Computed values

Within HSE06@PBE, AuGaGeSe4 (I-4) (+4.5% shear strain between [001] and [100]) is found to have a calculated direct band gap of 1.188 eV. Within PW91, Sc2InN3 (P-3m1) is found to have a calculated direct band gap of 2.113 eV. ordered Sc0.5Al0.5N (P4/mmm) (+1% uniaxial strain along [100]) was studied in B3LYP, where its calculated direct band gap equals 2.266 eV. Within PBE+D3, a 2D sheet of GaN (gallium nitride) is found to have a calculated direct band gap of 2.390 eV. defect chalcopyrite CdAl2Te4 was studied in PBE0@PBE, where its calculated direct band gap equals 3.228 eV. Within GGA-PBEsol, LiInHf2O6 (R3) is found to have a calculated direct band gap of 4.135 eV. Within r²SCAN, GaB4N5 (R3m) (+1% biaxial strain in the (10-10) plane) is found to have a calculated direct band gap of 3.141 eV. ScSi2NbO8 (I-4m2) (+3.6% biaxial strain in the (001) plane) was studied in HSE06, where its calculated direct band gap equals 4.234 eV. Ca3SiSe (P3m1) was studied in HSEsol, where its calculated direct band gap equals 1.431 eV. Within r²SCAN0, GeSb2Se2Te2 (R3m) (remark: doubtful) is found to have a calculated direct band gap of 0.469 eV. Within LDA, ordered GeZr0.5Ti0.5O3 (I4mm) (at 15 GPa) is found to have a calculated direct band gap of 2.084 eV. Li4PbSe2I2 (P4/mmm) was studied in HSE06@PBE, where its calculated direct band gap equals 1.422 eV. ordered Si0.5Ge0.5 (R3m) (+1% biaxial strain in the (0001) plane) was studied in GFN1-xTB (tight binding) (remark: doubtful: the gap is so narrow that the bands may be crossed or inverted), where its calculated direct band gap equals 0.277 eV. wurtzite AlN (P63mc) (-0.5% biaxial strain in the (10-10) plane) was studied in GGA-PBEsol, where its calculated direct band gap equals 4.014 eV. In experiments on unstrained AlN (wurtzite, P63mc), the band gap is 6.2 eV (298 K). Within HSE06@PBE, SnSiO4 (F-43m) is found to have a calculated direct band gap of 4.899 eV. ordered W0.5Mo0.5S1.5Te0.5 (P3m1) (-3% biaxial strain in the (0001) plane) was studied in PBE0@PBE, where its calculated direct band gap equals 2.223 eV. Within GW (G0W0@PBE), GeSi2 (P-3m1) (-2.4% uniaxial strain along [1-100]) is found to have a calculated direct band gap of 1.793 eV. ordered Cd0.25Zn0.75S (P3m1) was studied in PW91, where its calculated direct band gap equals 1.603 eV. Measurements on Cd0.25Zn0.75S (alloy, P63mc) find a band gap of 3.2 eV (film, optical absorption). Within HSE06, ordered Zr0.5Ti0.5I4 (C2) (-1% biaxial strain in the (100) plane) is found to have a calculated direct band gap of 2.020 eV. Within GGA-PBEsol, NaInCl4 (sodium tetrachloroindate) (R-3m) (at 1.5 GPa) is found to have a calculated direct band gap of 2.482 eV. Al3As2Sb (P3m1) (+1.5% uniaxial strain along [0001]) was studied in GGA-PBEsol, where its calculated direct band gap equals 0.556 eV. Within PBE0, pseudocubic cadmium indium selenide is found to have a calculated direct band gap of 2.471 eV. Measurements on it find a smallest direct gap of 1.72 eV (pseudocubic, 300 K, optical). ordered Na0.5Li0.5TaO3 (Fm-3m) (at 2.5 GPa) was studied in PBE0@PBE, where its calculated direct band gap equals 4.823 eV. ordered Ge0.5Si0.5O2 (P2_1) was studied in PBE+D3(BJ), where its calculated direct band gap equals 3.710 eV. phenacite-type germanium nitride (-0.5% biaxial strain in the (0001) plane) was studied in GGA-PBE, where its calculated direct band gap equals 1.849 eV. Within rev-vdW-DF2, 10H-silicon carbide (P3m1) is found to have a calculated direct band gap of 3.209 eV. When SiC (cubic, F-43m) is measured, the smallest direct gap is 6.0 eV (300 K). rock-salt strontium selenide (at 8 GPa) was studied in HSE06@PBE, where its calculated direct band gap equals 3.493 eV. Experimentally, SrSe (NaCl structure, Fm-3m) at ambient pressure has a smallest direct gap of 4.47 eV (2 K, at X). LiAuCl2 (R-3m) was studied in HSE06+D4, where its calculated direct band gap equals 2.929 eV. Within GW (G0W0@PBEsol), SnSe2 (Ibam) is found to have a calculated direct band gap of 2.523 eV. As measured, SnSe2 (P-3m1) has a smallest direct gap of 1.62 eV (optical measurement). ordered ZnGa0.5Al1.5O4 (R-3m) was studied in r²SCAN+D4, where its calculated direct band gap equals 4.378 eV. Within HSE06@PBE, CsCl-type rubidium iodide (-2% biaxial strain in the (001) plane) is found to have a calculated direct band gap of 4.791 eV. Experiment gives unstrained RbI (rocksalt, Fm-3m) a band gap of 6.1 eV. Al3P2As (P3m1) was studied in r²SCAN0, where its calculated direct band gap equals 4.229 eV.